Computed values

rhombohedral LaAlO3 (R-3c) by DFT (PBEsol) → formation energy per atom -3.45 eV per atom; vs observed: formation enthalpy -3588 kJ/mol for La2Al2O6 (298 K)
Al4NP3 (P-43m, No. 215) by DFT (PBE) (remark: doubtful: it includes the strain energy of another functional's geometry) → formation energy per atom -0.65 eV per atom
HfSSi (P4/nmm, No. 129) by PET-OMat-S (machine-learned potential) → formation energy per atom -1.15 eV per atom
Co2NbNi (P4/mmm, No. 123) by SevenNet-l3i5 (machine-learned potential) → formation energy per atom -0.18 eV per atom
C2Si2Sn (Cm, No. 8) by DFT (r2SCAN) → formation energy per atom 0.56 eV per atom
InTe (I4/mcm, No. 140) by DFT-LDA → formation energy per atom -0.26 eV per atom; vs observed: formation enthalpy -71.2 kJ/mol (298.15 K, direct synthesis in a calorimetric bomb)
Al3In (Pm-3m, No. 221) by DFT (PBEsol) (remark: doubtful: it includes the strain energy of another functional's geometry) → formation energy per atom 0.14 eV per atom
Mg3O4Zn (Cmmm, No. 65) by RPBE (remark: doubtful: it includes the strain energy of another functional's geometry) → formation energy per atom -2.17 eV per atom
In6S7 (P21/m, No. 11) by DFT (r2SCAN) (remark: doubtful: it includes the strain energy of another functional's geometry) → formation energy per atom -0.72 eV per atom
LaYO2I2 (Imma) by MACE-MPA-0+D3(BJ) (machine-learned potential) → formation energy per atom -3.06 eV per atom
WGeSi (I4mm) by DFT-LDA (remark: doubtful: it includes the strain energy of another functional's geometry) → formation energy per atom -0.20 eV per atom
ThGeTe (I4/mmm) by DFT (r2SCAN) → formation energy per atom -1.14 eV per atom
C3Ge5 (P-43m, No. 215) by DFT (PBE) → formation energy per atom 0.63 eV per atom
Ge3Sn2 (Cm, No. 8) by r²SCAN+rVV10 (remark: doubtful: it includes the strain energy of another functional's geometry) → formation energy per atom 0.04 eV per atom
MoTe2 (P21/m, No. 11), 2D slab, 1-layer-thick film by DFT-LDA (remark: doubtful: it includes the strain energy of another functional's geometry) → formation energy per atom -0.15 eV per atom
Ag3Co3Sn2 (Pmm2, No. 25) by DFT (PBE) → formation energy per atom 0.29 eV per atom